Simulation summary

Task: estimate the rev-vdW-DF2 result for GeSb2SeTe3 [R3m] (remark: doubtful: the gap is so narrow that the bands may be inverted).
Answer: directionally averaged hole effective mass (harmonic mean) 0.253 m_e

Q: What does LDA give for the (001) face of scheelite-type CaZnF4 (11.2 Å thin film) (remark: doubtful: it includes the strain energy of another functional's geometry)?
A: The surface energy γ is 0.71 J m⁻².

Task: estimate the SevenNet-l3i5 (machine-learned potential) result for 9R-ZnS.
Answer: cell volume per atom 20.3 Å³ per atom
Experimentally, ZnS (10-layer polytype, P63mc) has a volume of 19.76 Å³/atom (diffraction).

Q: What does r2SCAN give for HfTi5N6 [C2/m]?
A: The near-Fermi-level density of states (DOS, window half-width ≈ 0.4 eV) is 0.395 states/eV per atom.